CsAuSe (Cmcm, no. 63)
functional: MACE-MPA-0 (machine-learned potential)
volume: 38.8 Å³ per atom
experimental value: volume 35.34 Å³/atom (diffraction)

TaNi₆Ga (P4/mmm, no. 123)
functional: r²SCAN+rVV10
volume: 11.4 Å³ per atom

SnGe₂SiO₈ (Immm, no. 71)
functional: r²SCAN+rVV10
volume: 9.6 Å³ per atom

FeRuB2 (Imm2)
functional: r2SCAN
volume: 9.4 Å³ per atom